First-principles data

PET-OMat-S (machine-learned potential) run on Ru7Pt (space group Im-3m) finished: volume = 14.5 Å3/atom
GFN1-xTB (tight binding) run on CSi3 (space group R3m, rhombohedral), under biaxial strain of -2.4% in the (0001) plane finished: volume = 15.7 Å3/atom
vdW-DF-cx run on HfAl (space group P4/mmm) finished: volume = 18.3 Å3/atom
PBE run on Sn2GeSi (space group C2/m) finished: volume = 28.6 Å3/atom
PET-MAD-S 1.6 (machine-learned potential) run on rock-salt zirconium nitride (space group Fm-3m, cubic), under biaxial strain of -0.75% in the (001) plane finished: volume = 12.0 Å3/atom; vs experiment: unstrained ZrN (Fm-3m): volume = 11.99 Å³/atom (diffraction)
PBE+U run on Cs2Mn3O4 (space group C2/c, monoclinic) finished: volume = 18.8 Å3/atom
SevenNet-l3i5 (machine-learned potential) run on Pt5NiGe2Si2 (space group Cm, monoclinic), under biaxial strain of -3% in the (001) plane finished: volume = 15.0 Å3/atom
CHGNet 0.3.0 (machine-learned potential) run on SnGeO4 (space group Cmmm), +1.5% uniaxial strain along [100] finished: volume = 11.3 Å3/atom